At the PET-OMAD-S (machine-learned potential) level, Ti3PtSi4 (Pm) (+1% biaxial strain in the (001) plane) shows an energy relative to the unstrained cell of 1.158 meV/atom and a mean in-plane stress, positive in tension of 1.294 GPa.
At the GGA-PBEsol level, hexagonal K5AuAs2 (P63/mmc) (+1.6% biaxial strain parallel to (10-10), zero out-of-plane strain) shows a theoretical smallest direct gap of 0.322 eV.
According to PET-OMat-S (machine-learned potential), orthorhombic TaNbMoC3 (Imm2) has a volume of 11 Å³/atom.
When MgTi2O5 (Cmcm) is measured, a = 3.745, b = 9.728, c = 9.99 Å (diffraction, on the paper's own axes) and the density is 3.58 g/cm³. According to r²SCAN, karrooite (magnesium dititanate) (Cmcm) has a lattice constant a of 3.738 Å, a lattice constant b of 9.729 Å, a lattice constant c of 10.00 Å, a density of 3.652 g/cm³ and a mean distance to the nearest neighbour of 1.891 Å.
At the GGA-PBEsol level, Co2NiAg2CuAl6 (Pmm2) shows a density of states within about 0.4 eV of the Fermi level of 0.371 states/eV per atom, a spin polarisation near the Fermi level of -4.50 % and a largest spin moment on one atom of 0.447 μB.
At the GGA-PBEsol level, cubic sodium hexafluoroindate (Fm-3m) shows an electron effective mass of 0.57 m_e.
According to PBE+D3(BJ)-ATM, orthorhombic Mg14VGa (Amm2) has a density of states within about 0.4 eV of the Fermi level of 0.496 states/eV per atom, a spin polarisation near the Fermi level of 8.53 % and a largest spin moment on one atom of 2.542 μB.
In the lab, AlN (P63mc) shows a band gap of 6.19 eV (7 K). At the LDA level, 2H-aluminum nitride shows a theoretical band gap of 4.4 eV.
According to r2SCAN+rVV10, rhombohedral SbFeO3 (R3m) has a hole mass (harmonic mean over directions) of 1.416 m_e and a largest spin moment on one atom of 3.974 μB.
As measured, W (Im-3m) has a shear modulus of 150 GPa (approximate), a Young's modulus of 407 GPa (bcc, 298 K), a C11 of 515 GPa (single crystal) and a C12 of 205 GPa (bcc). At the LDA level, alpha-tungsten shows a density of states within about 0.2 eV of the Fermi level of 0.461 states/eV per atom, a mean Fermi velocity of 8.326 10⁵ m/s, a shear modulus (Hill average) of 163.2 GPa, a Young's modulus (Hill average) of 422.8 GPa, an elastic constant C11 of 581.5 GPa and an elastic constant C12 of 226.1 GPa.
Experiment gives In0.5Al0.5N (alloy, wurtzite, P63mc) an optical gap of 2.56 eV (film, sputtered on sapphire, degenerate n-type 10^20-10^21 cm-3, Burstein-Moss shifted). According to HSE06+D3(BJ), monoclinic ordered In0.5Al0.5N (Cm) (+1.5% strain applied along the [100] axis) has a theoretical smallest direct gap of 2.547 eV.
At the RPBE level, Sr2TiSnO6 (I4/m) (-0.8% uniaxial strain along [100]) shows a theoretical smallest direct gap of 3.146 eV.
According to RPBE, a 2D sheet of indium(I) chloride (at the lattice parameters of InBr) has an ionization potential of 5.3 eV.
At the GGA-PBE level, monoclinic InGaAlP3 (Cm) (P = 2 GPa) shows a lattice constant a of 13.13 Å, a lattice constant b of 3.956 Å, a lattice constant c of 5.609 Å, a density of 3.836 g/cm³, a mean distance to the nearest neighbour of 2.389 Å and a shortest distance from Ga to its first shell of neighbours of 2.363 Å.
According to GGA-PBEsol, rhombohedral TaCr4C5 (R-3m) (ferromagnetically ordered) has a lattice constant a of 2.962 Å, a lattice constant c of 35.13 Å, a density of 8.380 g/cm³ and a mean distance to the nearest neighbour of 2.049 Å.
At the GGA-PBEsol level, monoclinic Zn6S2Se3Te (Cm) (-3.6% strain applied along the [010] axis) shows an electron effective mass of 0.11 m_e.
At the GGA-PBEsol level, tetragonal Fe7PtPd6 (P4/mmm) (biaxially strained by +1.5% in the (001) plane) shows a density of states within about 0.4 eV of the Fermi level of 0.789 states/eV per atom, a spin polarisation near the Fermi level of -61.45 %, a largest spin moment on one atom of 2.933 μB, an energy relative to the unstrained cell of 5.018 meV/atom and a mean in-plane stress, positive in tension of 3.895 GPa.
At the GGA-PBEsol level, cubic Sr2WReO6 (Fm-3m) shows a density of 8.631 g/cm³, a mean distance to the nearest neighbour of 2.128 Å, a lattice constant a of 7.902 Å and a mean distance from the W site to its 6 nearest neighbours of 1.957 Å.
When unstrained GeBi4Te7 (hexagonal, P-3m1) is measured, a = 4.352, c = 23.925 Å and the density is 7.61 g/cm³. According to rev-vdW-DF2, trigonal GeBi4Te7 (P-3m1) (-1% strain applied along the [0001] axis) has a lattice constant a of 4.397 Å, a lattice constant c of 23.81 Å, a density of 7.505 g/cm³, a mean distance to the nearest neighbour of 3.077 Å, a shortest distance from Ge to its first shell of neighbours of 3.019 Å and a longest distance from Ge to its first shell of neighbours of 3.019 Å.
At the PBEsol+U level, Pb2HfZrO6 (I4mm) shows a hole mass (harmonic mean over directions) of 0.562 m_e.
At the GGA-PBEsol level, tetragonal Bi2OSCl2 (P-4m2) shows a lowest optical phonon at the zone centre (negative if imaginary) of -82.66 cm⁻¹.
According to GGA-PBEsol, rhombohedral ordered CuS0.5Se0.5 (R3m) has a density of states within about 0.2 eV of the Fermi level of 0.793 states/eV per atom and a mean Fermi velocity of 4.818 10⁵ m/s.
According to MS2, orthorhombic TaWMo2P4 (Pmm2) (biaxially strained by -0.8% in the (001) plane) has a density of states within about 0.2 eV of the Fermi level of 0.368 states/eV per atom.
At the GW (G0W0 from PBE) level, trigonal Hf2TiO6 (P-3m1) (at the lattice parameters of Hf2ZrO6) shows a theoretical band gap of 3.2 eV.